First-principles data

trigonal BaBe2ZnB2O6F2 (P-3, #147), P = 4 GPa by PBE0 → calculated band gap 8.2 eV
Ca2Ag (P-62m) by GGA-PBEsol (remark: doubtful) → D(E) averaged from about 0.2 eV below to about 0.2 eV above E_F 0.706 states/eV per atom
orthorhombic Co3Ni3Cu2 (Pmn21, #31) by GGA-PBEsol → largest Ni–ligand distance in the first coordination shell 2.502 Å
orthorhombic strontium stannate (Imma, #74), under biaxial strain of -1% in the (100) plane by HSE → calculated band gap 3.7 eV [observed: unstrained SrSnO3 (Pnma): band gap = 3.9 eV (powder, 295 K, UV-Vis-NIR reflectance)]
trigonal dimanganese nitride (P-31m, #162), collinear up-up-down state by GGA-PBEsol → cell length a 4.671 Å, c lattice constant 4.403 Å, density 7.420 g/cc, mean distance to the closest neighbouring atom 1.898 Å [observed: Mn2N (phase not stated): density = 6.572 g/cm³ (X-ray density)]
tetragonal Fe3Co4Si (I4/mmm, #139) by GGA-PBEsol → E_form -0.2 eV/atom
tetragonal Sc4PSe3 (I4/mmm, #139), fixed Sc4AsSe3 cell by r²SCAN → mean distance to the closest neighbouring atom 2.657 Å, avg. NN distance at the P site (6 neighbors) 2.663 Å
tetragonal magnesium orthogermanate (I-42d, #122), under biaxial strain of -3% in the (001) plane by HSE → calculated band gap 5.2 eV [observed: Mg2GeO4 (spinel, Fd-3m): optical gap = 5.1 eV (film, spectroscopic ellipsometry)]